Simulation summary

At the GGA-PBEsol level, Sb2SiO5 (space group Cmc21) shows a compression modulus of 78 GPa. At the r²SCAN level, LaNiO2 (space group P4/mmm) (-2% biaxial strain in the (100) plane) (remark: doubtful) shows a lowest ω_opt(Γ) (< 0 if imaginary) of 103.0 cm^-1. At the GW (G0W0 from r²SCAN) level, HgZn7S6Te2 (space group P3m1) (+3% biaxial strain in the (0001) plane) shows a computed band gap of 1.31 eV. At the HSE level, BeZnPbTe3 (space group Cc) (on the lattice of BeZnCdTe3) shows a computed minimum direct energy gap of 1.546 eV. At the r²SCAN level, Mg6Se2TeS3 (space group P1) shows a GH of 18.51 GPa, a Young's modulus (Voigt–Reuss–Hill average) of 49.59 GPa, a VRH Poisson's ratio of 0.340, a longitudinal sound speed in the polycrystalline material of 5.159 km s⁻¹ and a transverse wave speed cT in a polycrystalline solid of 2.542 km s⁻¹. According to r²SCAN+rVV10, LuTaO4 (space group P2/c) (+1.6% uniaxial strain along [010]) has a computed band gap of 4.90 eV. At the HSE level, KGeSb (space group P63mc) shows a computed minimum direct energy gap of 0.781 eV. At the MACE-MPA-0 (machine-learned potential) level, AgInS2 (space group P3m1) shows a V/N of 25.5 Å^3/atom. Measurements on AgInS2 (R-3m) find a volume of 19.76 Å³/atom (diffraction). At the SevenNet-0 (machine-learned potential) level, LiGaSeS (space group I212121) shows a transverse wave speed cT in a polycrystalline solid of 2.211 km s⁻¹ and a Debye temperature (elastic) of 260.9 K. At the GLLB-SC level, ScYSe3 (space group P21/m) shows a computed minimum direct energy gap of 2.301 eV. At the N12-SX level, MgPt2In (space group P4/mmm) (remark: doubtful) shows a mean carrier speed at the Fermi energy of 12.13 10⁵ m/s. According to HSE, Pb3HgSeTe3 (space group Amm2) has a computed band gap of 0.82 eV. At the HSE level, Mg2La2Li2Si3Ge (space group C2) shows a computed band gap of 0.00 eV. At the MACE-MPA-0 (machine-learned potential) level, HfZr2SnO8 (space group P-42m) shows a compression modulus of 220 GPa. According to DFT-LDA, Ca2RhAuN (space group P4/mmm) has a density of states N(E) averaged over approximately EF ± 0.2 eV of 0.373 states/eV per atom. According to GGA-PBEsol, AgVO3 (space group R-3c) (remark: without LO-TO splitting) has a top zone-centre optical mode of 803 cm^-1. Experimentally, AgVO3 (C2/c) has a highest zone-centre phonon of 930 cm⁻¹ (powder, ATR-FTIR).